Simulation summary

rev-vdW-DF2 predicts that a two-dimensional structure of 3R-tungsten disulfide (1 monolayer) has a calculated Eg^dir of 1.926 eV. Measurements on bulk WS2 (3R, R3m) find a smallest direct gap of 2.06 eV (77 K, A exciton transition energy, exciton binding not added). DFT (PBE) predicts that CaMg3F8 [Pm-3m] has a frequency of the highest optical mode at Γ in the computed cell of 458.7 cm-1. optB88-vdW predicts that monoclinic Au2K6Si3Ge5 [Pm, no. 6] (remark: doubtful: it includes the strain energy of another functional's geometry) has a mixing enthalpy with respect to Pmmn K3AuGe4 and Pmmn K3AuSi4 of 7.003 meV per atom. DFT (PBE) gives a sheet of Sn3S5Se [R3] (1 layer) (remark: doubtful: it includes the strain energy of another functional's geometry) an enthalpy of formation of -0.38 eV/atom. HSE06 hybrid DFT gives neutral V_S in a sheet of zirconium disulfide (36-atom supercell) (remark: doubtful: the k-mesh, or the interpolation on it, may be too coarse) a valence band maximum below the vacuum level of 5.10 eV. r2SCAN meta-GGA predicts that neutral V_Zn in cubic Cd3ZnS4 [P-43m, no. 215] (32-atom supercell) has a mean outward displacement of first-shell atoms from the defect site of 0.000 angstrom and a largest atomic shift in the host crystal of 0.051 angstrom. SevenNet-0 (machine-learned potential) predicts that tetragonal Sr4As2O [I4/mmm, no. 139] has a volume of 28.0 Å³/atom. r2SCAN meta-GGA gives lautite (CuAsS) [Pnma] an a of 11.34 angstrom, a b of 3.771 angstrom and a unit-cell parameter c of 5.407 angstrom. Measurements on it find a = 11.347, b = 3.753, c = 5.453 Å (298 K, diffraction, on the paper's own axes). DFT (PBEsol) predicts that a (0 0 1)-oriented alpha-lanthanum dicarbide surface (d_slab = 6.5 Å) has a WF of 4.13 eV. DFT (PBE) gives rhombohedral ZnMgO2 [R-3m, no. 166] an a of 3.037 angstrom and a unit-cell parameter c of 29.72 angstrom. WC predicts that the (001) surface of rutile MnF2 [P42/mnm] (6.6 Å film) (remark: not the ground state) has a net magnetization of 1.67 μ_B/atom. DFT (PBEsol) gives tetragonal Al4NiPtCo2 [P4/mmm, no. 123] a compression modulus of 191 GPa. PBE+D3(BJ) predicts that P_Ge in cubic Si4Ge3C [P-43m, no. 215] (1 in every 12 substituted) (remark: doubtful: it includes the strain energy of another functional's geometry) has a substitution energy E_sub of -0.38 eV. DFT-LDA gives Mg3Zn3S2Se3Te [Pm] a harmonic average of the effective mass of holes over crystal directions of 0.379 m_e. r2SCAN meta-GGA gives monoclinic ZnMgHg6S6Se2 [Cm, no. 8] a volume of 25.6 Å³/atom. DFT (PBEsol) gives the (10-10) surface of Cd2SSe [P63mc] (3.7 Å film) a conduction band minimum below the vacuum level of 3.98 eV. DFT (PBEsol) gives a neutral Ta vacancy in NaTaN2 [R-3m] (28-atom cell, from the pure elements) (remark: doubtful) a formation energy of 11.47 eV. RPBE predicts that a (0 1 0)-oriented surface of scotlandite (lead sulfite) (d_slab = 5.3 Å) has a conduction band minimum below the vacuum level of 2.53 eV. HSE06 hybrid DFT gives monoclinic Al2Ga3ScN6 [Cm, no. 8] a calculated largest spacing between adjacent energy levels near the Fermi level of 4.044 eV and a calculated electronic gap between occupied and empty levels of 4.044 eV. MACE-MPA-0 (machine-learned potential) predicts that the (11-20) surface of Ga2NP [P3m1] (5.3 Å film) has a surface energy σ of 0.54 J/m². DFT (PBEsol) predicts that the (001) surface of HfTi2V2N5 [Immm] (22.4 Å film) has a WF of 3.08 eV. revPBE predicts that a (0 0 1)-oriented silicon-II surface (d_slab = 16.5 Å) has a WF of 4.17 eV. In experiments on Si (Fd-3m), the work function is 4.8 eV (single crystal, (001) face, clean 2x1 reconstructed surface, doping below 1e18 cm-3, photoemission yield spectroscopy). r2SCAN meta-GGA predicts that a neutral Li interstitial in SrTiO3 [P4mm] (40-atom cell, from the pure elements) (remark: doubtful: it includes the strain energy of another functional's geometry) has a formation energy of 0.68 eV. r²SCAN+rVV10 predicts that a (11-20)-oriented rhombohedral InHg2AgY4 surface [R-3m, no. 166] (d_slab = 12.9 Å) has a near-Fermi-level density of states (DOS, window half-width ≈ 0.2 eV) of 0.814 states/eV per atom.